DFT results

When the (1 0 0) surface of GaNbO₄ (gallium niobate) [I4̄m2] (3.8 Å thick film) is calculated with DFT-r2SCAN, the surface energy γ is 0.64 J/m2.

When the neutral N vacancy (V_N) (site 1 of 8) in SnGeSi₄N₈ [Pm] (supercell size: 28 atoms) is calculated with DFT-PBE, the net spin magnetic moment per cell is 0.993 μ_B and the largest on-site spin moment is 0.177 μ_B.

When ZrHf5C6 [C2/m] is calculated with DFT-PBEsol, the density of states within about 0.4 eV of the Fermi energy is 0.148 states/eV per atom.

When Ca on the Sr site (Ca_Sr) (site 1 of 2) in Ba₂Sr₂MoRuO₈ [C2] (site fraction 1/6) is calculated with DFT-PBE, the calculated E_gap (HOMO-LUMO) is 0.176 eV.

When the (100) surface of Ag2CuSn [Pmn21] (9.2 Å film) is calculated with DFT (LDA) (remark: doubtful: it includes the strain energy of another functional's geometry), the surface energy γ is 0.94 J/m2.

We ran HSE06@PBE on cubic ruthenium diselenide(0 0 1) (8.9 Å thick film) and found that its calculated direct band gap is 1.405 eV.

When neutral interstitial O (Oᵢ) in O3-type sodium cobalt oxide (supercell size: 28 atoms) is calculated with DFT-PBEsol, the maximum host-atom displacement is 0.530 Å.

We ran DFT-HSE06 on the (001) surface of diamond cubic Si [Fd-3m] (8.2 Å film, hydrogen-capped) and found that its electron affinity is 3.42 eV.

When the (110) surface of Ni3Sn4 [C2/m] (7.6 Å film) is calculated with DFT-PBEsol, the calculated bandgap energy is 0.00 eV. As measured, bulk Ni3Sn4 (C2/m) has a band gap of 0 eV (metallic, no gap).

When PdAuSn₈(0 1 0) [C222] (17.3 Å thick film) is calculated with MACE-MPA-0 (machine-learned potential), the surface energy γ is 0.35 J/m2.

When Sb2SeTe2 [R3m] is calculated with PBE+D3(BJ), the calculated largest eigenvalue gap in the neighborhood of the Fermi level is 0.209 eV and the calculated E_gap (HOMO-LUMO) is 0.209 eV. When Sb2SeTe2 (R-3m) is measured, the band gap is 0.34 eV (296 K, optical transmission).

When Al₂NP(112̄0) [P3m1] (6.9 Å thick film) is calculated with HSE06+D3(BJ), the calculated bandgap energy is 2.40 eV.

When TiSiN₂O [Cc] is calculated with DFT-PBEsol, the closest atom–atom distance is 1.636 Å.

When a neutral H interstitial (Hᵢ) in GaAl₃O₆ [R3] (40-atom cell, μi = μi(pure element)) is calculated with DFT-PBEsol, the ΔEf is 3.66 eV.

When the (0 1 0) surface of ZnGeN₂ (zinc germanium nitride) [P2₁/c] (9.6 Å thick film) is calculated with RPBE, the VBM depth below vacuum is 5.64 eV.

We ran DFT-PBEsol on a (001) film of TiSi₂ (titanium disilicide) (around 8 Å in thickness) and found that its density of states within about 0.2 eV of the Fermi energy is 0.778 states/eV per atom.

We ran PET-OMat-S+D3(BJ) (machine-learned potential) on a neutral H interstitial in MgHfTa2O8 [P2] (24-atom cell, from the pure elements) and found that its ΔEf is 0.64 eV.

We ran MACE-MPA-0 (machine-learned potential) on a neutral Pd antisite on the Ni site (Pd_Ni) (next to 7 Ni and 5 Pd) in PdNi [C2/m] (nickel-rich, 24 atoms/cell) and found that its ΔEf is 0.00 eV.

When a sheet of Cd3ZnCl8 [C2/m] (2 layers) is calculated with PBE+D3(BJ), the cleaving energy is 0.20 J/m2.

When neutral interstitial Ti (Tiᵢ) in HfTiSSe₃ [P3m1] (supercell size: 24 atoms) is calculated with r2SCAN+rVV10, the density of states within about 0.4 eV of the Fermi energy is 0.382 states/eV per atom.

When Sn [Fm-3m] is calculated with BLYP, the density of states within about 0.2 eV of the Fermi energy is 0.542 states/eV per atom and the mean Fermi speed is 14.23 10⁵ m/s.

We ran DFT-PBEsol on a (001) film of TiGe₂ (titanium digermanide) (around 11 Å in thickness) and found that its WF is 4.12 eV.

We ran DFT (LDA) on SnGeSi [P3̄m1] (remark: doubtful) and found that its density of states within about 0.4 eV of the Fermi energy is 0.069 states/eV per atom.

When Fe₂CoAg [Pmmm] is calculated with DFT-PBE, the lattice parameter along the a axis is 2.752 Å, the unit-cell parameter b is 3.462 Å, the c-axis length is 5.595 Å, the density is 8.676 g/cm3, the mean distance to the closest neighbouring atom is 2.491 Å and the closest atom–atom distance is 2.358 Å.

We ran DFT-PBEsol on HfZrCN(112̄0) [R3m] (9.7 Å thick film) (remark: doubtful) and found that its density of states within about 0.2 eV of the Fermi energy is 0.363 states/eV per atom.

When a sheet of MgP₂SnS₆ [C2] (1L) is calculated with rev-vdW-DF2, the cleaving energy is 0.25 J/m2.

When the neutral Sn vacancy (V_Sn) (site 1 of 3) in SnGe [P3m1] (germanium-rich, 24 atoms/cell) is calculated with DFT (LDA), the ΔEf is 2.65 eV.

When AgInSn(0 1 0) [Amm2] (5.2 Å thick film) is calculated with DFT-PBE, the density of states within about 0.2 eV of the Fermi energy is 0.497 states/eV per atom.

When Rh₂Cu(1 0 1) [I4/mcm] (5.5 Å thick film) is calculated with DFT-PBE, the mean distance to the closest neighbouring atom is 2.472 Å, the height difference between the highest and lowest nuclei in the film is 4.565 Å and the closest atom–atom distance is 2.404 Å.

When fcc lanthanum(1 1 1) (11.8 Å thick film) is calculated with DFT-PBEsol, the density of states within about 0.2 eV of the Fermi energy is 1.721 states/eV per atom.

When neutral antisite rubidium on the potassium sublattice in ordered K0.5Rb0.5Au [Fm-3m, no. 225] (32-atom cell, μi = μi(pure element)) is calculated with PBE+D3 (remark: doubtful: it includes the strain energy of another functional's geometry), the ΔEf is -0.08 eV.

We ran rev-vdW-DF2 on a sheet of alpha-germanium monoselenide (1L) (remark: doubtful) and found that its cleaving energy is 0.47 J/m2.